Simulation summary

1. monoclinic Cu3Ni4SnV16O48 (space group C2, monoclinic): HSE06 hybrid DFT (remark: the magnetic order is undecided) largest atom-resolved magnetic moment 1.72 μ_B, μ_0M_s 0.11 T, energy of the lowest non-ferromagnetic order relative to the ferromagnetic state 0.0 meV per magnetic atom
2. tetragonal Fe4Al3Si (space group P4/mmm, tetragonal): r2SCAN meta-GGA largest atom-resolved magnetic moment 2.57 μ_B, μ_0M_s 0.00 T, modulus of the electron spin polarization P(EF) 0.00 %, energy of the lowest non-ferromagnetic order relative to the ferromagnetic state -27 meV per magnetic atom
3. monoclinic Hg8Zn7NiO16 (space group C2/m, monoclinic): r2SCANh (remark: the magnetic order is undecided) largest atom-resolved magnetic moment 1.69 μ_B, μ_0M_s 0.05 T, energy of the lowest non-ferromagnetic order relative to the ferromagnetic state 0.0 meV per magnetic atom
4. Mg2NiIrO6 (space group P21/c): r2SCAN meta-GGA largest atom-resolved magnetic moment 1.22 μ_B, μ_0M_s 0.12 T, modulus of the electron spin polarization P(EF) 99 %, energy of the lowest non-ferromagnetic order relative to the ferromagnetic state -73 meV per magnetic atom
5. triclinic PtAl7W12O48 (space group P1, triclinic): r2SCAN meta-GGA (remark: the magnetic order is undecided) largest atom-resolved magnetic moment 0.49 μ_B, μ_0M_s 0.01 T, energy of the lowest non-ferromagnetic order relative to the ferromagnetic state 0.0 meV per magnetic atom
6. monoclinic Li4Cu3Mn5O16 (space group Cm, monoclinic): r2SCAN meta-GGA (remark: the magnetic order is undecided) largest atom-resolved magnetic moment 2.50 μ_B, μ_0M_s 0.09 T, modulus of the electron spin polarization P(EF) 100 %, energy of the lowest non-ferromagnetic order relative to the ferromagnetic state -54 meV per magnetic atom
7. orthorhombic La3TiO6 (space group Cmc21, orthorhombic): HSE06 hybrid DFT largest atom-resolved magnetic moment 0.63 μ_B, μ_0M_s 0.07 T
8. monoclinic LiGe2VO6 (space group C2/c, monoclinic): r2SCAN+U largest atom-resolved magnetic moment 1.48 μ_B, μ_0M_s 0.00 T, energy of the lowest non-ferromagnetic order relative to the ferromagnetic state -7 meV per magnetic atom [experimental value: LiGe2VO6 (P21/c): ordered moment = 1.14 μB (for V, roughly, by neutron diffraction)]
9. β-FeSe (space group P4/nmm, tetragonal): r2SCAN+rVV10 largest atom-resolved magnetic moment 3.05 μ_B, μ_0M_s 0.00 T, energy of the lowest non-ferromagnetic order relative to the ferromagnetic state -339 meV per magnetic atom
10. monoclinic FeTaTe2 (space group P21/c, monoclinic): r2SCAN+rVV10 (remark: the magnetic order is undecided) largest atom-resolved magnetic moment 2.37 μ_B, μ_0M_s 0.25 T, modulus of the electron spin polarization P(EF) 41 %, energy of the lowest non-ferromagnetic order relative to the ferromagnetic state 1 meV per magnetic atom
11. β-Mn3Al9Si: r2SCAN meta-GGA largest atom-resolved magnetic moment 1.94 μ_B, μ_0M_s 0.33 T, modulus of the electron spin polarization P(EF) 4 %, energy of the lowest non-ferromagnetic order relative to the ferromagnetic state 8 meV per magnetic atom
12. monoclinic MnHg8As7P8 (space group Cm, monoclinic): r2SCAN+rVV10 (remark: the magnetic order is undecided) largest atom-resolved magnetic moment 4.02 μ_B, μ_0M_s 0.10 T, modulus of the electron spin polarization P(EF) 41 %, energy of the lowest non-ferromagnetic order relative to the ferromagnetic state 0.0 meV per magnetic atom